Simulation summary

[PBEsol] NbSiC2 [P3m1]: average Fermi velocity = 3.023 10⁵ m/s, shear modulus (VRH average) = 87.33 GPa, VRH Young's modulus = 228.6 GPa, c11 = 349.0 GPa, c12 = 127.0 GPa, c13 = 118.9 GPa
[PW91] AuCu2In [P3m1], on the lattice of AuAg2In (remark: doubtful): average Fermi velocity = 9.408 10⁵ m/s
[revPBE] Ag (elemental silver): average Fermi velocity = 14.10 10⁵ m/s, unscreened plasma energy averaged over polarisation directions = 9.008 eV, mean ρ0 × λ over crystal directions = 8.782 10⁻¹⁶ Ω m²; vs observed: plasma energy = 9.01 eV (Drude fit by eye to infrared optical constants)
[r2SCAN] TiWCN [P4/mmm] (remark: doubtful): average Fermi velocity = 6.880 10⁵ m/s
[PBEsol+SOC] NbMo [#221] (remark: doubtful): average Fermi velocity = 8.612 10⁵ m/s
[LDA] LaZn3 [#221] (remark: doubtful): average Fermi velocity = 3.225 10⁵ m/s
[BLYP] TaMoCN [P3m1] (remark: doubtful): average Fermi velocity = 3.182 10⁵ m/s
[r2SCAN] RuIrCuPt [#99] (remark: doubtful): average Fermi velocity = 4.637 10⁵ m/s
[PBE] rock-salt cadmium(II) selenide: average Fermi velocity = 4.288 10⁵ m/s
[PBE] TaMo3 [#123]: average Fermi velocity = 6.635 10⁵ m/s
[r2SCAN] cubic rhenium(VI) oxide, -2.25% uniaxial strain along [110]: average Fermi velocity = 8.920 10⁵ m/s, unscreened plasma energy averaged over polarisation directions = 5.909 eV, mean ρ0 × λ over crystal directions = 12.84 10⁻¹⁶ Ω m², strain-induced change in total energy = 5.140 meV/atom, uniaxial stress (+ tensile, − compressive) = -5.523 GPa; vs observed: ReO3 (Pm-3m): plasma energy = 5.5 eV (by Drude analysis of optical data, on a bulk sample)
[PBEsol] AgMo3 [#123]: average Fermi velocity = 3.462 10⁵ m/s, shear modulus (VRH average) = 66.67 GPa, VRH Young's modulus = 180.8 GPa, c11 = 258.2 GPa, c12 = 188.9 GPa, c13 = 186.3 GPa
[LDA] ZrS [P4/nmm], +4.5% shear strain between [100] and [001] (remark: doubtful): average Fermi velocity = 5.069 10⁵ m/s
[BLYP] β-cobalt monoaluminide, +0.75% uniaxial strain along [110] (remark: doubtful): average Fermi velocity = 2.745 10⁵ m/s
[LDA] LaS [P63/mmc]: average Fermi velocity = 3.814 10⁵ m/s
[r2SCAN] TaCo2Ag [#123]: average Fermi velocity = 4.180 10⁵ m/s
[r2SCAN] D022 vanadium trialuminide [#139], -2.4% uniaxial strain along [110], other dimensions held: average Fermi velocity = 2.283 10⁵ m/s, strain-induced change in total energy = 8.981 meV/atom, uniaxial stress (+ tensile, − compressive) = -8.622 GPa
[PBE] hexagonal close-packed zinc metal (remark: doubtful): average Fermi velocity = 13.88 10⁵ m/s
[r2SCAN+rVV10] AuCu3-type YIn3 (remark: doubtful): average Fermi velocity = 6.716 10⁵ m/s
[PBEsol] hcp magnesium metal [#194], +3% biaxial strain in the (10-10) plane (remark: doubtful): average Fermi velocity = 9.601 10⁵ m/s, strain-induced change in total energy = 4.349 meV/atom
[r2SCAN] alpha-hafnium metal (remark: doubtful): average Fermi velocity = 4.256 10⁵ m/s
[r2SCAN] hcp lanthanum metal [#194] (remark: doubtful): average Fermi velocity = 3.134 10⁵ m/s
[PBE] AgAl3 [Cmmm] (remark: doubtful): average Fermi velocity = 10.81 10⁵ m/s
[MS2] TiAu2Al [Fm-3m] (remark: doubtful): average Fermi velocity = 4.778 10⁵ m/s
[vdW-DF-cx] ordered Ta0.5Nb0.5N [#123] (remark: doubtful): average Fermi velocity = 8.345 10⁵ m/s
[r2SCAN+rVV10] V2C (vanadium hemicarbide) [#164] (remark: doubtful): average Fermi velocity = 2.149 10⁵ m/s
[PBEsol] LiPt [#187]: average Fermi velocity = 8.698 10⁵ m/s, unscreened plasma energy averaged over polarisation directions = 6.860 eV, unscreened plasma energy in the basal plane = 8.048 eV, c-axis unscreened plasma energy = 3.411 eV, mean ρ0 × λ over crystal directions = 9.698 10⁻¹⁶ Ω m², bulk resistivity × MFP, basal plane = 7.249 10⁻¹⁶ Ω m²
[r2SCAN] L12 LaPd3: average Fermi velocity = 7.815 10⁵ m/s, unscreened plasma energy averaged over polarisation directions = 4.620 eV, mean ρ0 × λ over crystal directions = 18.86 10⁻¹⁶ Ω m²
[PBEsol] CaPb3 [Pm-3m] (remark: doubtful): average Fermi velocity = 5.430 10⁵ m/s
[r2SCAN] ZnGa2 [#225] (remark: doubtful): average Fermi velocity = 13.34 10⁵ m/s
[PBE] Ni3Si (trinickel silicide) [#221]: average Fermi velocity = 1.609 10⁵ m/s
[PBE] hcp zirconium, +1.2% uniaxial strain along [11-20] (remark: doubtful): average Fermi velocity = 2.942 10⁵ m/s